Simulation summary

formula  space group  system  observed  method  remark  result
CoFe2Ni  No. 119  -  -  DFT-PBEsol  -  volume 10.8 Å³/atom
CuAu-type BiNa  -  at 1 GPa  -  revPBE  without LO-TO splitting  maximum zone-center phonon frequency (no LO-TO splitting) 159 cm⁻¹
Cs2Na2Sb2O5  Cm  +1% biaxial strain in the (010) plane  -  DFT-PBE  -  maximum distance from O to its first-shell neighbors 2.109 angstrom; strain component in the direction normal to (010) -0.282 %
cubic pyrochlore Cd2O7Re2  -  -  -  WC  -  electronic DOS in a window of about ±0.4 eV centered on the Fermi energy 0.588 states/eV per atom; spin polarization near EF -4.10 %; largest single-site spin moment (m_max) 0.257 μ_B
MgO2Zn  No. 160  -  MgO2Zn (alloy, P63mc): band gap 4.5 eV (film)  PBE0@PBE  -  calculated smallest direct gap 4.186 eV
CuSbSe2  No. 160  -  CuSbSe2 (Pnma): formation enthalpy -98.5 kJ/mol, or -0.255 eV/atom (298 K, EMF)  PET-OMat-S (machine-learned potential)  -  formation energy from the elements -0.03 eV/atom
Mo2S7SeW2  No. 156  -1.5% biaxial strain in the (0001) plane  -  GFN1-xTB (tight binding)  -  calculated smallest direct gap 1.464 eV
AlInPSb  No. 160  +4.5% biaxial strain in the (0001) plane  -  SevenNet-0 (machine-learned potential)  -  volume 28.9 Å³/atom
GeSc4Te7  P-3m1  -  -  optB88-vdW  -  calculated smallest direct gap 1.043 eV
PbZrO3  Amm2  +1% biaxial strain in the (001) plane  -  DFT-PBE  -  hole effective mass (harmonic mean over directions) 0.635 mₑ; elastic strain energy 2.096 meV/atom; mean in-plane stress σ∥ (positive = tensile) 2.430 GPa
CdMg2  No. 63  -  -  DFT-PBE  -  electronic DOS in a window of about ±0.2 eV centered on the Fermi energy 0.318 states/eV per atom
alpha-Si3N4  P31c  -  Si3N4 (amorphous): electron mass 0.5 m_e (film, approximate value)  DFT (LDA)  -  effective mass of electrons 0.69 mₑ